Within r2SCAN, CaNi$_{5}$AlGa (Cmcm, #63) is found to have an atomic volume of 13.0 Å3/atom.

pyrite-type LiO$_{2}$ (at 10 GPa) was studied in PBEsol, where its atomic volume equals 8.0 Å3/atom. Experimentally, LiO2 (Fm-3m) at ambient pressure has a volume of 8.59 Å³/atom (diffraction).

Within MS1, CrAs (I4$_{1}$md, #109) is found to have an atomic volume of 16.6 Å3/atom. Experiment gives CrAs (Pnma) a volume of 15.57 Å³/atom (diffraction).

Within PBEsol, 2H-ScCuO$_{2}$ is found to have an atomic volume of 12.5 Å3/atom. Experiment gives it a volume of 12.78 Å³/atom (200 K, diffraction).

Within r2SCAN, ordered Cd$_{0.2}$Mg$_{0.8}$O (I4/mmm, #139) is found to have an atomic volume of 10.3 Å3/atom.

Within N12, SC16 GaAs (-1.5% uniaxial strain along [111]) is found to have an atomic volume of 20.5 Å3/atom. Experimentally, unstrained GaAs (F-43m) has a volume of 22.59 Å³/atom (diffraction).

Within revTPSS, Sr2AlNbO6 (Fm-3m) is found to have an atomic volume of 12.1 Å3/atom.

Sr$_{3}$Sn$_{2}$O$_{7}$ (Cmcm, #63) was studied in r2SCAN, where its atomic volume equals 14.3 Å3/atom. When Sr3Sn2O7 (Cmcm) is measured, the volume is 14.12 Å³/atom (diffraction).

Cr$_{3}$Si (Fm$\bar{3}$m, #225) was studied in MACE-MPA-0 (machine-learned potential), where its atomic volume equals 11.4 Å3/atom. In the lab, Cr3Si (Pm-3n) shows a volume of 11.81 Å³/atom (diffraction).

LaInCu$_{2}$Te$_{4}$ (P2/m, #10) was studied in r2SCAN, where its atomic volume equals 29.8 Å3/atom.

Cd$_{3}$BiCl$_{3}$ (Pm, #6) was studied in PBEsol (remark: doubtful: the cells may differ in a second way, such as a distortion that only some of them made, so their differences needn't come from the stated change), where its atomic volume equals 31.1 Å3/atom.

HfSn$_{2}$Se$_{6}$ (C2/m, #12) was studied in optPBE-vdW, where its atomic volume equals 27.6 Å3/atom.

Within SevenNet-0 (machine-learned potential), InGaCdO$_{4}$ (R3m, #160) is found to have an atomic volume of 13.3 Å3/atom.

Within r2SCAN, V$_{2}$Ir$_{3}$Ag (P4/mmm, #123) is found to have an atomic volume of 14.5 Å3/atom.

A7 P (R$\bar{3}$m, #166) (-3% biaxial strain in the (0001) plane) was studied in rev-vdW-DF2, where its atomic volume equals 15.7 Å3/atom. Experiment gives unstrained P (Cmce) a volume of 19.03 Å³/atom (293 K, diffraction).

Cs$_{2}$FeBrF$_{6}$ (I4/mmm, #139) (no spin) was studied in r2SCAN (remark: doubtful: the cells may differ in a second way, such as a distortion that only some of them made, so their differences needn't come from the stated change), where its atomic volume equals 19.0 Å3/atom.